perovskite KNiF3 [Pm-3m]
functional: WC
net spin moment: 0.00 Bohr magnetons per atom

Cr3Al4 intermetallic [I4/mmm, tetragonal]
functional: PET-OMat-S (machine-learned potential)
formation energy: -0.11 eV/atom

Nb3Mo13 intermetallic [Amm2, orthorhombic]
functional: mBEEF
remark: doubtful: it includes the strain energy of another functional's geometry
formation energy: -0.06 eV/atom

PuGa3 intermetallic [Pm-3m, cubic]
functional: r2SCAN meta-GGA
remark: doubtful
modulus of rigidity (Hill average): 22.63 GPa
E_VRH: 62.45 GPa
isotropic Poisson ratio (VRH): 0.380
polycrystalline longitudinal sound velocity: 3.439 km s⁻¹
transverse acoustic velocity v_T in polycrystalline form: 1.512 km s⁻¹
Debye temperature (elastic): 190.4 K

Rb3TaTe4 (rubidium tantalum telluride) [I-43m, cubic], +3.6% equibiaxial strain in (001), other strain components zero
functional: DFT (PBEsol)
hole effective mass m_h* harmonically averaged over directions: 0.841 m_e
energy relative to the unstrained structure: 9.131 meV/atom
mean biaxial stress (tension positive): 0.919 GPa

bromoform (CHBr3) [P63, hexagonal], external pressure of 1.5 GPa
functional: r2SCAN meta-GGA
calculated electronic band gap: 3.94 eV

YB6 (yttrium boride) [Pm-3m, cubic], ε = +3% along [111], all other strain components zero
functional: mBEEF
density of states within about 0.2 eV of the Fermi energy: 0.120 states/eV per atom
energy relative to the unstrained structure: 5.702 meV/atom
uniaxial stress (tension positive): 6.354 GPa

Ca4TeSF4 [Cmmm, orthorhombic], -1.2% axial strain in the [010] direction
functional: DFT (PBEsol)
calculated electronic band gap: 2.41 eV

AgSb2Te4 [R-3m, rhombohedral]
functional: rev-vdW-DF2
calculated electronic band gap: 0.00 eV

LiZrPdIn intermetallic [P4/nmm, tetragonal]
functional: DFT (PBEsol)
lowest optical phonon frequency at Γ (imaginary shown as negative): 45.86 cm^-1

rock-salt HgSe [Fm-3m, cubic], starting from the halite prototype
functional: optB88-vdW
atomic volume: 24.9 Å3/atom
expt.: HgSe (F-43m): volume 28.07 Å³/atom (diffraction)

ordered Mg0.25Cd0.75S0.75Se0.25 [Fmm2, orthorhombic]
functional: WC
density of states within about 0.4 eV of the Fermi energy: 0.175 states/eV per atom

Mg2GeSe4 [Fd-3m, cubic], -0.75% isotropic strain within the (001) plane
functional: PET-OMat-S (machine-learned potential)
atomic volume: 23.6 Å3/atom

Pt3ZrTeSe7 [P3m1, trigonal], -3% axial strain in the [11-20] direction
functional: r2SCAN+D3(BJ)
mean strain normal to the load axis: 1.381 %

CaZnGe (calcium zinc germanide) [P63/mmc, hexagonal]
functional: DFT (PBEsol)
C33: 57.80 GPa
C44: 40.76 GPa
isotropic Poisson ratio (VRH): 0.189
polycrystalline longitudinal sound velocity: 4.894 km s⁻¹
transverse acoustic velocity v_T in polycrystalline form: 3.031 km s⁻¹
Debye temperature (elastic): 360.9 K

AgHg2GaTe4 [I-42m], -2.25% biaxial strain in the (001) plane, other dimensions held
functional: revPBE0
calculated minimum direct energy gap: 1.302 eV